Simulation summary

PbHg2ZnS4 (R3m) by r²SCAN → electron band mass 0.16 m0
Ta2NbC2Si (I4mm), on the lattice of Ta2VC2Si by r2SCAN+SOC → near-Fermi-level density of states (DOS, window half-width ≈ 0.2 eV) 0.208 states/eV per atom
ZnPSe2S (P-1) by HSE06+D3 → calculated band-gap energy 2.59 eV
Co3NiCu2In2 (Fmmm) by PET-OMat-S (machine-learned potential) → mean atomic volume 13.4 Å³/atom
La6Cu3Ni (Amm2) by GGA-PBEsol → mean atomic volume 24.8 Å³/atom
CuPt-ordered InAlP2, -1% uniaxial strain along [0001] by r²SCAN → mean atomic volume 22.8 Å³/atom
SrMgAl3 (I-4m2) by r²SCAN → lowest zone-centre optic mode frequency (negative when imaginary) 118.8 1/cm
Ga2Al2BP5 (R3m) by HSEsol → calculated band-gap energy 1.61 eV
In3Al2As5 (R3m), at 1 GPa by r²SCAN → calculated min. direct gap 0.804 eV
InGa2P2Sb (Imm2) by LDA → bulk modulus B0 70 GPa
BaAg2SnS4 (I222), -3.6% uniaxial strain along [010] by r²SCAN → calculated band-gap energy 0.78 eV; vs experiment: unstrained BaAg2SnS4 (orthorhombic, I222): band gap 1.88 eV (single crystal)
As2Se3 (C2/m) by HSE06+D3(BJ) → mean atomic volume 22.3 Å³/atom; vs experiment: volume 23.13 Å³/atom (diffraction)
Hf4SSe7 (P3m1) by BEEF-vdW → enthalpy of formation -1.37 eV per atom
Hf2Zr2CN3 (P-3m1) by GGA-PBEsol → lowest zone-centre optic mode frequency (negative when imaginary) 99.93 1/cm, ab-plane electron-phonon resistivity at room temperature 29.58 uOhm cm, e-ph resistivity at room temperature (I ∥ c) 11.25 uOhm cm, electron-phonon coupling constant λ 0.391, conduction-electron mean free path at room temperature 8.095 nm
ScAgS2 (C2) by r²SCAN → length of lattice vector a 6.456 Å, b lattice parameter 3.789 Å, lattice constant c 6.536 Å, D_calc 4.549 g/cm³, average distance from each atom to its closest neighbor 2.586 Å, interaxial angle β in the conventional cell 97.88 degrees
MnP-type PtGe, -3% biaxial strain in the (001) plane by PET-OMat-S (machine-learned potential) → mean atomic volume 16.5 Å³/atom; vs experiment: unstrained PtGe (Pnma): volume 16.14 Å³/atom (diffraction)
CdGa2PbAs4 (I-42m) by r²SCAN → D_calc 6.020 g/cm³, average distance from each atom to its closest neighbor 2.531 Å, length of lattice vector a 5.903 Å, lattice constant c 12.01 Å, mean bond length between the Pb site and its 4 nearest neighbours 2.702 Å
CoNiW2As4 (P-3m1) by r2SCAN+rVV10 → enthalpy of formation -0.14 eV per atom
Y2Fe4Si3Ge (Amm2), +1.2% biaxial strain in the (001) plane by LDA → near-Fermi-level density of states (DOS, window half-width ≈ 0.2 eV) 0.808 states/eV per atom
ZnSnAsSb (Cc) by PET-MAD-S 1.6 (machine-learned potential) (remark: without LO-TO splitting) → highest Γ-point phonon frequency 233 1/cm
Cs2MoOBr5 (I4mm) by N12-SX → electron band mass 1.69 m0
CoB (P63/mmc) by GGA-PBEsol (remark: without LO-TO splitting) → highest Γ-point phonon frequency 766 1/cm
scheelite-type BaMoO4 (I41/a) by vdW-DF-C09 → enthalpy of formation -2.89 eV per atom; vs experiment: formation enthalpy -1547 kJ/mol, or -2.673 eV/atom (powder, 298.15 K, solution calorimetry)
NaAg3ZrSe4 (P-43m), -2% biaxial strain in the (111) plane by r²SCAN → εs 6.9
Cs2SCl4IBr (I4mm) by r²SCAN → electron band mass 0.47 m0
Sr2AlVO6 (Fm-3m) by r²SCAN (remark: without LO-TO splitting) → highest Γ-point phonon frequency 813 1/cm
Ag2Al2SSe3 (C2) by HSE12 → calculated min. direct gap 2.852 eV
TiTa5Pt2 (P-4m2) by PBEsol+DMFT → largest paramagnetic-state d-shell local moment at long times 0.076 Bohr magnetons, max. d-shell μ_inst 1.586 Bohr magnetons, m*/m_band 1.014
LuCo2Ge2 (I4/mmm), -1.5% uniaxial strain along [001] by HSE06 (remark: without LO-TO splitting) → highest Γ-point phonon frequency 327 1/cm
GdSc4 (I4/mmm) by GGA-PBEsol (remark: not the ground state) → lowest zone-centre optic mode frequency (negative when imaginary) 66.85 1/cm
MgSc2HfN4 (P2/m), +3% uniaxial strain along [100], other dimensions held by HSE06 → calculated min. direct gap 0.703 eV
AgCuAl2Se4 (I-42m) by HSE06 → mean atomic volume 23.2 Å³/atom